First-principles data

formula & space group & case & observed & method & volume [Å³ per atom] \\
\hline
trigonal Hg$_3$Zn$_3$Se$_5$Te & P3m1 & - & - & PET-OMAD-S (machine-learned potential) & 26 \\
BaCu4As2 & R-3m & - & volume 18.09 Å³/atom (diffraction) & r²SCAN & 18 \\
monoclinic AuCuTlRbI$_4$ & C2 & uniaxial [100] strain of -1% & - & GGA-PBEsol & 37 \\
monoclinic CaBaH$_2$O$_2$At$_2$ & Cm & - & - & LDA & 23 \\
KSnH & Ama2 & - & - & r²SCAN & 28 \\
trigonal Ti$_2$Hf$_2$SSe$_7$ & P3m1 & (0001) plane strained biaxially by +2% & - & optB86b-vdW & 23 \\
tetragonal ScMgNO & P4/mmm & uniaxial [001] strain of +1.2% & - & WC & 11 \\
SrLaAg2Sn2 & P-3m1 & - & - & HISS+SOC & 28 \\
trigonal Zn$_7$CaO$_8$ & P3m1 & (10$\bar{1}$0) plane strained biaxially by +2.25% & - & r²SCAN & 13 \\
monoclinic WV & P2$_1$/m & - & - & SOGGA11 & 15 \\
monoclinic KSeS$_7$ & Cm & - & - & vdW-DF2 & 30 \\
CuGaSeTe & I212121 & +0.8% biaxial strain in the (100) plane & - & r²SCAN & 25 \\
orthorhombic In$_2$TeS & Pmn2$_1$ & uniaxial [001] strain of +2.4% & - & GGA-PBEsol & 27 \\
hexagonal CdBaBO$_3$F & P$\bar{6}$ & - & - & r²SCAN+D3(BJ)-ATM & 15 \\
Nb4SeS3 & P-6m2 & - & - & GGA-PBEsol & 16 \\
tetragonal Bi$_2$SrBaCs$_2$ & P$\bar{4}$m2 & - & - & r²SCAN+rVV10 & 52 \\